Calculated properties

Q: What does HSE06 give for Au substituting for Hg in Ag2HgSnSe4 (space group Pmn21) (1 in 4)?
A: The computed maximum gap around the Fermi energy is 0.339 eV and the computed occupied-unoccupied gap is 0.000 eV.

Task: estimate the r2SCAN result for NbPtSi (space group Pnma).
Answer: cell parameter a 6.465 Å, lattice parameter b 3.818 Å and c-axis length 7.385 Å
Experiment gives it a = 6.411, b = 3.817, c = 7.356 Å (diffraction, on the paper's own axes).

Task: estimate the LDA result for a nanosheet of NiI$_3$ (space group R-3) (1 layer thick) (remark: doubtful: the cells may differ in a second way, such as a distortion that only some of them made, so their differences needn't come from the stated change).
Answer: electronic DOS in a window of about ±0.2 eV centered on the Fermi energy 0.995 states/eV per atom

Q: What does HSE03 give for a (110)-oriented Mg$_2$CdN$_2$ surface (space group I4/mmm) (4.4 Å thick film) (remark: doubtful: this k-mesh is coarse for a metal)?
A: The ionisation energy is 4.60 eV.

Task: estimate the TM result for Sr$_2$MgBi$_2$ (space group Cmc2$_1$).
Answer: electron band mass 0.07 m_e

Q: What does PBEsol give for a (0001) surface slab of Pt$_3$Au$_2$ (parent-cubic {111} orientation, thickness of about 12 Å, with replacement of the outermost platinum by copper)?
A: The computed band gap is 0.00 eV.

Task: estimate the PBEsol+SOC result for Bi$_{Se}$ in Mg$_4$SeTe$_3$ (space group R3m) (sublattice concentration 1/4) (remark: doubtful: the moment doesn't fit the electron count, so bands are partly filled on this k-mesh).
Answer: cell spin magnetic moment 0.600 μB, max. atomic spin moment m$_s$ 0.156 μB and largest single-atom μ$_{orb}$ (magnitude) 0.041 μB

Q: What does r2SCAN give for Sn$_{Al}$ in La$_2$PtAl (space group R3m) (sublattice concentration 1/8)?
A: The substitution energy E$_{sub}$ is -0.30 eV.

Task: estimate the HSE06 result for Nb$_4$CoRh$_3$ (space group Fmm2).
Answer: computed band gap 0.00 eV

Q: What does HSEsol give for V$_{Hf}^{0}$ (site 5 of 6) in Hf$_6$NbC$_4$N$_3$ (space group Cm) (simulation box of 42 atoms) (remark: doubtful: the cells may differ in a second way, such as a distortion that only some of them made, so their differences needn't come from the stated change)?
A: The electronic DOS in a window of about ±0.4 eV centered on the Fermi energy is 0.149 states/eV per atom.

Q: What does HSE06 give for the (0001) surface of MgIn6Sn2 (space group P-3m1) (9.9 Å film)?
A: The computed band gap is 0.00 eV.

Q: What does optB88-vdW give for a neutral N interstitial in VNCl4 (space group P-1) (36-atom cell)?
A: The computed occupied-unoccupied gap is 0.249 eV.